Computed values

In experiments on FeSb2O4 (P42/mbc), the ordered moment is 3.8 μB (for Fe, 4.2 K). With PBE+U, we obtain for FeSb2O4 (space group P42/mbc) a μ_spin(Fe) of 3.44 μB.
Calculations on ZnWO4 (space group P2/c) with HSEsol (remark: the highest polar mode's) yield a transverse optical phonon frequency at the Γ point of 897 cm⁻¹.
Experimentally, BeCl2 (Ibam) has a volume of 22.58 Å³/atom (diffraction). Calculations on SiS2-type BeCl2 with revPBE (remark: it relaxed far from the starting structure) yield a mean atomic volume of 41.0 Å^3/atom.
Experiment gives CsF (Fm-3m) an electronic permittivity of 2.16. With BLYP, we obtain for rocksalt CsF (space group #225) an ion-clamped dielectric constant of 2.22.
Calculations on rocksalt CaS with revPBE (remark: of the electrons alone, at long wavelengths) yield a real part of the refractive index of 2.20 and a linear birefringence of 0.000.
In the lab, Rh3Ti (Pm-3m) shows a = 3.822 Å (Cu3Au type). Calculations on L12 Rh3Ti with vdW-DF3-opt2 yield a lattice parameter a of 3.822 Å.
Calculations on MgBa3Sb2O9 (space group #194) with GGA-PBE (remark: of the electrons alone, at long wavelengths) yield a real part of the refractive index of 2.00 and a linear birefringence of 0.0401.
In experiments on Na2SO3 (P-3), the volume is 13.10 Å³/atom (diffraction). Calculations on Na2SO3 (space group #147) with GGA-PBEsol yield a mean atomic volume of 13.2 Å^3/atom.
In experiments on PrFe4P12 (Im-3), the volume is 14.03 Å³/atom (diffraction). Calculations on PrFe4P12 (space group Im-3) with PBEsol, at 300 K with vibrations, on the crystal relaxed again in that yield a mean atomic volume of 13.8 Å^3/atom.
With r²SCAN-L, we obtain for KCu3S2 (space group C2/m) a formation energy per atom of -0.55 eV per atom.
In the lab, TiSrO3 (Pm-3m) shows a = 3.905 Å. Calculations on tausonite (TiSrO3) with rVV10 yield a lattice parameter a of 3.947 Å.
With revPBE, we obtain for LiNb3O8 (space group P21/c) (remark: of the electrons alone, at long wavelengths) a real part of the refractive index of 2.31 and a linear birefringence of 0.136.
Experiment gives AgF (Fm-3m) a = 4.92 Å (rocksalt, 298 K). With HSEsol, we obtain for rock-salt AgF (space group Fm-3m) a lattice parameter a of 4.897 Å.
When WPbO4 (I41/a) is measured, a = 5.451, c = 12.034 Å (scheelite type). With BLYP, we obtain for stolzite (WPbO4) a lattice parameter a of 5.607 Å and a c of 12.478 Å.
In the lab, SrF2 (Fm-3m) shows a shear modulus of 34.91 GPa (fluorite, 295 K, Hill average of single-crystal constants, ultrasonic pulse), a Young's modulus of 88 GPa (298 K), a Poisson's ratio of 0.29 (cubic, 293 K, polycrystal average from single-crystal data), a C11 of 124 GPa and a C12 of 45 GPa (single crystal). Calculations on cubic SrF2 with vdW-DF2 yield an isotropic shear modulus of 31.2 GPa, a Young's modulus (isotropic average) of 81.0 GPa, a Poisson's ratio of a randomly oriented polycrystal of 0.297, an elastic constant C11 of 115 GPa, an elastic constant C12 of 42.2 GPa and an elastic constant C13 of 42.2 GPa.
Calculations on In2SrAs2 (space group #194) with HSE yield an elastic constant C33 of 93.8 GPa, an elastic constant C44 of 30.9 GPa and an elastic constant C66 of 34.7 GPa.
Measurements on Al2Ca3Si3O12 (Ia-3d) find a shear modulus of 108.9 GPa (cubic garnet, single crystal, Brillouin spectroscopy), a Poisson's ratio of 0.24 (grossular), a C11 of 321.7 GPa (grossular, garnet, single crystal, 298 K, 99 mol% grossular) and a C12 of 91.2 GPa (grossular, garnet, single crystal, 298 K, 99 mol% grossular). With HSE, we obtain for Al2Ca3Si3O12 (space group #230) an isotropic shear modulus of 107 GPa, a Young's modulus (isotropic average) of 264 GPa, a Poisson's ratio of a randomly oriented polycrystal of 0.237, an elastic constant C11 of 318 GPa, an elastic constant C12 of 92.3 GPa and an elastic constant C13 of 92.3 GPa.
As measured, Al2ZnO4 (Fd-3m) has a formation enthalpy of -2071 kJ/mol (298 K). Calculations on gahnite (Al2ZnO4) with r²SCAN+D3 yield a formation energy per atom of -2.93 eV per atom.
Experimentally, RbPb2Br5 (I4/mcm) has a volume of 32.05 Å³/atom (diffraction). Calculations on RbPb2Br5 (space group I4/mcm) with r²SCAN0 yield a mean atomic volume of 33.2 Å^3/atom.
Calculations on BaN6 (space group #11) with PBE0 (remark: of the electrons alone, at long wavelengths) yield a real part of the refractive index of 1.68 and a linear birefringence of 0.307.
In the lab, Sr (Fm-3m) shows a = 6.08 Å (fcc, 298 K). With r²SCAN+D4, we obtain for Sr (space group Fm-3m) a lattice parameter a of 6.097 Å.
With HSE, we obtain for 2MC-Sb5O7I a lattice parameter a of 7.000 Å, a cell length b of 13.308 Å, a c of 13.770 Å and a ∠(a, c) of 122.20 deg.
In the lab, CdGdCsSe3 (Cmcm) shows a = 4.278, b = 15.832, c = 11.155 Å (153 K, diffraction, on the paper's own axes). With HSE, we obtain for CdGdCsSe3 (space group #63) a lattice parameter a of 4.326 Å, a cell length b of 16.211 Å and a c of 11.280 Å.
In the lab, RbCl (Fm-3m) shows a bulk modulus of 16.2 GPa (rock salt, single crystal, 295 K, adiabatic, ultrasonic pulse). With revTPSS, we obtain for rocksalt RbCl a compression modulus of 14 GPa.
Experimentally, UO2 (Fm-3m) has a formation enthalpy of -1085 kJ/mol (uraninite, 298.15 K, combustion calorimetry). With BLYP, we obtain for fluorite UO2 a formation energy per atom of -3.50 eV per atom.
When NiSO4 (Cmcm) is measured, the formation enthalpy is -873 kJ/mol, or -1.51 eV/atom (orthorhombic, 298 K). With r²SCAN, we obtain for NiSO4 (space group #63) a formation energy per atom of -1.41 eV per atom.
When AgBr (Fm-3m) is measured, the bulk modulus is 40.5 GPa (300 K). Calculations on rocksalt AgBr with AM05 yield a compression modulus of 46 GPa.
In experiments on Na3Li(SO4)2·6H2O (R3c), a = 8.44, c = 30.19 Å. With r²SCAN, we obtain for Na3Li(SO4)2·6H2O (space group #161) a lattice parameter a of 8.362 Å and a c of 29.996 Å.
When KF (Fm-3m) is measured, the band gap is 11.0 eV. Calculations on KF (space group #225) with HSE yield a calculated energy gap of 8.09 eV.
Calculations on D03 Fe3Si with HSE06+D3 yield a compression modulus of 139 GPa.
Experimentally, YS (Fm-3m) has a shear modulus of 48.88 GPa (single crystal, isotropic average of ultrasonic single-crystal elastic constants), a Young's modulus of 125.5 GPa (single crystal, isotropic average of ultrasonic single-crystal elastic constants), a Poisson's ratio of 0.284 (single crystal, isotropic average of ultrasonic single-crystal elastic constants), a C11 of 250 GPa and a C12 of 20 GPa. With optB86b-vdW, we obtain for rocksalt YS (space group #225) an isotropic shear modulus of 46.0 GPa, a Young's modulus (isotropic average) of 120 GPa, a Poisson's ratio of a randomly oriented polycrystal of 0.302, an elastic constant C11 of 252 GPa, an elastic constant C12 of 25.5 GPa and an elastic constant C13 of 25.5 GPa.
Calculations on KSi2P3 (space group C2/c) with MS2 yield a lattice parameter a of 10.155 Å, a cell length b of 10.154 Å, a c of 21.123 Å and a ∠(a, c) of 96.90 deg.